{"compound": "BN (boron nitride)", "space_group": "P63/mmc", "method": "HSE06@PBE", "computed Eg^dir [eV]": 4.924, "measured": "BN (hexagonal (layered), P63/mmc): smallest direct gap 6.42 eV (film, 300 K, photocurrent excitation spectroscopy)"}
{"compound": "GeSe (germanium selenide)", "system": "nanosheet, at the lattice parameters of GeS", "method": "WC", "remark": "doubtful: the gap is so narrow that the bands may be crossed or inverted", "computed Eg^dir [eV]": 0.761}
{"compound": "ordered InAs0.25P0.75", "space_group": "P-43m", "method": "PBE", "computed Eg^dir [eV]": 0.174}
{"compound": "moissanite-6H (silicon carbide)", "method": "HSE06", "computed Eg^dir [eV]": 4.179, "measured": "SiC (3C, F-43m): smallest direct gap 6.0 eV (298 K)"}